First-principles data

At the DFT-r2SCAN level, NiSi3P4 [I-42m] shows a theoretical band gap of 0.44 eV.
At the DFT-HSE06 level, GeSi5As4 [C2/m] shows a theoretical band gap of 1.47 eV.
According to DFT-r2SCAN, yttrium difluoride [I4/mmm] has a theoretical band gap of 0.00 eV.
According to DD-r2SCANH with spin-orbit coupling, PtGeS [Pca2_1] has a theoretical band gap of 1.31 eV.
At the DD-r2SCANH with spin-orbit coupling level, ZnGa2ON2 [P3m1] shows a theoretical band gap of 3.04 eV.
At the HSE06+D3 level, CdGe2O2N2 [R-3m] shows a theoretical band gap of 2.99 eV.
At the r2SCANh level, Ca6La6ScGa12Hf6SbO48 [R-3] shows a theoretical band gap of 2.75 eV.
At the DFT-r2SCAN level, Ti3Cu5ZnIn [R3m] shows a theoretical band gap of 0.00 eV.
At the r2SCAN+rVV10 level, LaVSb3 [Pbcm] shows a theoretical band gap of 0.00 eV. When it is measured, the band gap is 0 eV (metallic, no gap).
According to DFT-r2SCAN, BaCdOS [P6_3mc] has a theoretical band gap of 2.40 eV.
At the DFT-r2SCAN level, CsNdSb4O12 [P-31m] (remark: 4f levels left out) shows a theoretical band gap of 3.76 eV.
At the DFT-HSE06 level, Na9RhSi6O18 [Pc] shows a theoretical band gap of 4.00 eV.
At the DFT-r2SCAN level, K5Sr2O2 [Cmcm] shows a theoretical band gap of 0.00 eV.
According to DFT-HSE06, PtSnS [Pca21] has a theoretical band gap of 1.02 eV.
At the DFT-r2SCAN level, MgTi2WN4 [P6_3/mmc] shows a theoretical band gap of 0.00 eV.
According to DFT-r2SCAN, Fe8Co3Au [P4/nmm] has a theoretical band gap of 0.00 eV.